Computed values

crystal  space group  system  measured  theory  remark  result
Cd₂BaK₂S₄  C2/m, No. 12  -  -  r²SCAN  -  volume 30.2 Å³/atom
Ga₂Sc₆N  Fm3̄m, No. 225  -  -  revTPSS  doubtful: it includes the strain energy of another functional's geometry  energy of formation -0.80 eV/atom
In3Ga5As8  R3m  R3m order with 25% unlike pairs  -  r²SCAN  -  density 5.390 g/cm³; mean distance to the nearest neighbour 2.492 Å; lattice constant a 4.124 Å; lattice constant c 81.11 Å
C₁₈Br₆  Fdd2, No. 43  P = 4.5 GPa  -  GW (G₀W₀@PBEsol)  -  calculated smallest direct gap 2.050 eV
SnNi₅Mg  P4/mmm, No. 123  -  -  HSE06  -  bulk modulus 139 GPa
BaIr2Ga5  Immm  +4.5% shear strain between [001] and [100]  -  PET-OMAD-S (machine-learned potential)  -  energy relative to the unstrained cell 3.101 meV/atom; shear stress 1.115 GPa
Rb2CdGeO4  I-4  -  -  HSE06  -  volume 18.2 Å³/atom
Ba3SrRh2O8  P-3m1  -  -  MS-PBEl  -  largest spin moment on one atom 0.561 μB
YbB₁₂  Fm3̄m, No. 225  lattice fixed to that of PuB₁₂  unstrained YbB12 (cubic UB12-type, Fm-3m): band gap 0.01 eV (high-resolution photoemission spectroscopy)  SCAN+rVV10  4f levels left out  calculated band gap 0.00 eV
MgSc5Ni3Ag3  Imm2  -  -  PET-OMat-S (machine-learned potential)  without LO-TO splitting  top optical phonon 244 cm-1
PbTi₃  Pm3̄m, No. 221  -  -  EAM (force field)  without LO-TO splitting  top optical phonon 190 cm-1
NbTlBa₂O₆  R3̄, No. 148  -  -  mBJ  doubtful  hole mass (harmonic mean over directions) 0.762 m_e
NbAs  I4₁md, No. 109  -  volume 17.39 Å³/atom (diffraction)  rVV10  -  volume 18.2 Å³/atom
AgCo₄  R3̄m, No. 166  -  -  EAM (force field)  -  bulk modulus 157 GPa
ZnO  P3m1, No. 156  -2.4% strain applied along the [112̄0] axis  unstrained ZnO (wurtzite, P63mc): band gap 3.37 eV  DD-RSH-CAM  -  calculated smallest direct gap 3.242 eV; median energy of the optical transitions 11.42 eV
Pb₅GeO₈  P1̄, No. 2  (001) in-plane biaxial strain of +2%, no out-of-plane cell relaxation  -  r2SCAN+rVV10  doubtful  hole mass (harmonic mean over directions) 1.792 m_e